Calculated properties

Compound  Space group  Case  Theory  Result  experiment
orthorhombic ordered TiGa₀.₅Al₀.₅  #47  +1% biaxial strain in the (001) plane  PBE  calculated Eg 0.0 eV  -
cubic Eu₄Sc₇Ru₄  #225  -  PBE+U  formation energy per atom 0.0 eV atom⁻¹  -
HfTi5N6  C2/m  +1.6% uniaxial strain along [100]  GFN1-xTB (tight binding)  ΔE vs. the undeformed cell 2.240 meV per atom; axial stress under uniaxial loading (tensile positive) 4.275 GPa  -
tetragonal CuIn₄  #139  -3% uniaxial strain along [100]  PBE  cell volume per atom 24 A^3/atom  -
tetragonal Ga₃AsSb₂  #119  -  MACE-MPA-0+D3(BJ) (machine-learned potential)  cell volume per atom 27 A^3/atom  -
orthorhombic ordered NbW₀.₅Mo₀.₅S₄  #25  +1% biaxial strain in the (010) plane  PBE+D3(BJ)  density of electronic states g(E) within roughly 0.4 eV on either side of the Fermi level 0.432 states/eV per atom; ΔE vs. the undeformed cell 2.822 meV per atom; avg. in-plane stress (+ = tension) 2.472 GPa  -
tetragonal ordered Ba₀.₅Sr₀.₅TiO₃  #99  +3% biaxial strain in the (001) plane, other dimensions held  AM05  calculated Eg 1.7 eV  Ba0.5Sr0.5TiO3 (alloy, Pm-3m): optical gap 3.96 eV (film)
orthorhombic Mg₁₄HfSn  #38  -  PBE  cell volume per atom 23 A^3/atom  -
Cu3Pt  Fm-3m  -  WC  density of electronic states g(E) within roughly 0.2 eV on either side of the Fermi level 0.327 states/eV per atom; average Fermi velocity 7.554 10⁵ m/s  -
ZB GaAs  -  on the lattice of AlAs  PBE  ⟨dNN⟩ 2.482 Å; mean Ga-site bond distance (CN = 4) 2.482 Å  -
cubic InBi  #225  -  PW91  cell volume per atom 32 A^3/atom  InBi (P4/nmm): volume 29.88 Å³/atom (diffraction)
rhombohedral Li₇TaO₆  #146  +4.5% uniaxial strain along [0001], other dimensions held  PET-MAD-S 1.6 (machine-learned potential)  ΔE vs. the undeformed cell 10.09 meV per atom; axial stress under uniaxial loading (tensile positive) 7.388 GPa  -
SnSSe  -  2D sheet, -1.2% biaxial strain in its plane  PET-MAD-S 1.6+D3(BJ) (machine-learned potential)  ΔE vs. the undeformed cell 3.441 meV per atom; mean in-plane 2D stress (positive = tensile) -1.166 N/m  -
orthorhombic ordered In₀.₇₅Ga₀.₂₅Te₀.₈₇₅S₀.₁₂₅  #38  +2% uniaxial strain along [100]  r2SCAN  cell volume per atom 32 A^3/atom  -
rhombohedral Li₂Co₃F₈  #166  -  rev-vdW-DF2  unit-cell edge length a 5.883 Å; unit-cell edge length c 14.93 Å; density 3.816 g/cm3; ⟨dNN⟩ 2.004 Å  -
orthorhombic Li₁₂Au₄SO₁₁  #38  -  PBE  calculated Eg 1.5 eV  -